First-principles data

Q: What does AM05 give for Ag3TeS3Cl (R3m)?
A: The V/N is 24.8 A^3/atom.

Task: estimate the PBE0@PBE result for the (110) SiO2 surface (I-4, No. 82) (18.8 Å thick).
Answer: calculated min. direct gap 6.448 eV
Measurements on bulk SiO2 (P42/mnm) find an optical gap of 8.75 eV (single crystal, 290 K, optical absorption threshold).

Q: What does rVV10 give for Ge-site Pb in IrPdGe (P4/nmm, No. 129) (1 out of 8) (remark: doubtful: it includes the strain energy of another functional's geometry)?
A: The substitution energy E_sub is 1.33 eV.

Q: What does PBE+D3(BJ) give for a two-dimensional crystal of LaYTe6 (Amm2, No. 38) (N = 2 layers)?
A: The WF is 4.84 eV.

Q: What does PBEsol give for MnSb (P63/mmc, No. 194)?
A: The unit-cell parameter a is 3.988 angstrom, the unit-cell parameter c is 5.465 angstrom, the mass per unit volume is 7.795 g/cm3, the mean nearest-neighbor separation is 2.678 angstrom and the shortest interatomic distance is 2.678 angstrom.
In experiments on it, a = 4.12, c = 5.784 Å (NiAs type) and the density is 6.9 g/cm³.

Task: estimate the PBE result for SnSi3Ge4 (R3m, No. 160).
Answer: unit-cell parameter a 4.070 angstrom and unit-cell parameter c 39.99 angstrom

Task: estimate the PBE+D3(BJ) result for a two-dimensional crystal of α-SnO (P4/nmm, No. 129) (1L).
Answer: energy of cleavage 0.55 J m⁻²

Task: estimate the PBE result for InGaAlP3 (Cm).
Answer: effective mass of electrons 0.12 m_e